{"compound": "orthorhombic Cs2BaTe2 (cesium barium telluride)", "space_group": "Ibam, orthorhombic", "method": "r2SCAN+rVV10", "net magnetic moment μ [μB/atom]": 0.0}
{"compound": "orthorhombic NaCoMn2S4 (sodium cobalt manganese sulfide)", "space_group": "Pmn2_1, orthorhombic", "method": "r2SCAN", "largest local moment [μB]": 4.04, "saturation magnetisation μ_0M_s [T]": 0.41, "energy gain of the FM state over the most stable alternative spin configuration [meV per magnetic atom]": -181}
{"compound": "B1 ScS", "method": "r2SCAN", "heat of formation [eV/atom]": -2.1, "expt.": "formation enthalpy -413 kJ/mol, or -2.14 eV/atom (powder, 298 K, mass-loss Knudsen effusion)"}
{"compound": "(013)-oriented δ-Ni2Si surface", "system": "NSP calculation", "method": "r2SCAN", "work function φ [eV]": 5.1, "expt.": "Ni2Si (Pnma): work function 4.79 eV (polycrystal)"}
{"compound": "monoclinic CrTc2O2F7", "space_group": "C2/c, monoclinic", "method": "r2SCAN+U", "atomic volume [Å³/atom]": 13}
{"compound": "Ba4Mn2TaSbO11F", "space_group": "Cm", "method": "r2SCAN", "computed band gap [eV]": 0.7}
{"compound": "CrV2O2F4", "space_group": "Pmn21", "method": "r2SCAN+U", "atomic volume [Å³/atom]": 11}
{"compound": "cubic GaSi (gallium silicide)", "space_group": "F-43m, cubic", "method": "r2SCAN", "computed band gap [eV]": 0.0}
{"compound": "BaSiBi", "space_group": "Cmcm", "method": "r2SCAN", "computed band gap [eV]": 0.0}
{"compound": "orthorhombic CaHfO (calcium hafnium oxide)", "space_group": "Pmmn, orthorhombic", "method": "r2SCAN", "mass per unit volume [g/cm^3]": 7.78, "energy above the convex hull of competing phases [meV/atom]": 45, "cohesive energy (E_coh) [eV/atom]": 5.86, "total density of states (TDOS) at EF [per eV per atom]": 0.24}
{"compound": "orthorhombic HoMnB4 (holmium manganese boride)", "space_group": "Pbam, orthorhombic", "method": "r2SCAN", "heat of formation [eV/atom]": -0.7}
{"compound": "monoclinic BaSc2O4 (barium scandium oxide)", "space_group": "C2/c, monoclinic", "method": "r2SCAN", "atomic volume [Å³/atom]": 14, "expt.": "volume 14.01 Å³/atom (diffraction)"}
{"compound": "Ba3GaTiN4", "space_group": "C2", "method": "r2SCAN", "computed direct gap Eg^dir [eV]": 1.57}
{"compound": "orthorhombic MnO (manganese oxide)", "space_group": "Pca2_1, orthorhombic", "method": "r2SCAN+U", "shear modulus μ [GPa]": 23, "tensile modulus [GPa]": 65, "expt.": "MnO (Fm-3m): shear modulus 67 GPa (polycrystal, 298 K), Young's modulus 176 GPa (polycrystal, 298 K)"}
{"compound": "Ni3GaP3", "space_group": "Imm2", "method": "r2SCAN+rVV10", "heat of formation [eV/atom]": -0.3}
{"compound": "monoclinic WO2", "method": "HSE06", "computed band gap [eV]": 0.0}
{"compound": "tetragonal La4NiTi2N7 (lanthanum nickel titanium nitride)", "space_group": "P4_2/mmc, tetragonal", "method": "r2SCAN", "shear modulus μ [GPa]": 61, "tensile modulus [GPa]": 159}
{"compound": "monoclinic NaMn3AlO8 (sodium manganese aluminum oxide)", "space_group": "P2_1, monoclinic", "system": "(10-1) surface plane", "method": "r2SCAN", "specific surface energy [J/m2]": 1.0}
{"compound": "orthorhombic BiCo2GaO5 (bismuth cobalt gallium oxide)", "space_group": "Pbca, orthorhombic", "method": "r2SCAN+U+rVV10", "heat of formation [eV/atom]": -1.5}
{"compound": "trigonal Sn2PO4", "space_group": "P-3, trigonal", "method": "r2SCAN+rVV10", "mass per unit volume [g/cm^3]": 3.83, "energy above the convex hull of competing phases [meV/atom]": 139, "cohesive energy (E_coh) [eV/atom]": 4.87, "total density of states (TDOS) at EF [per eV per atom]": 0.06}
{"compound": "SrCoPdP2", "space_group": "C2/m", "method": "r2SCAN", "heat of formation [eV/atom]": -0.7}
{"compound": "orthorhombic VTe2 (vanadium telluride)", "space_group": "Pnnm, orthorhombic", "method": "r2SCAN+rVV10", "net magnetic moment μ [μB/atom]": 0.0}
{"compound": "antifluorite Mg2Ge", "space_group": "Fm-3m", "method": "r2SCAN", "heat of formation [eV/atom]": -0.4, "expt.": "formation enthalpy -115.2 kJ/mol (cubic, 298 K)"}
{"compound": "monoclinic CaHg2O3 (calcium mercury oxide)", "space_group": "C2/c, monoclinic", "method": "r2SCAN+rVV10", "atomic volume [Å³/atom]": 16}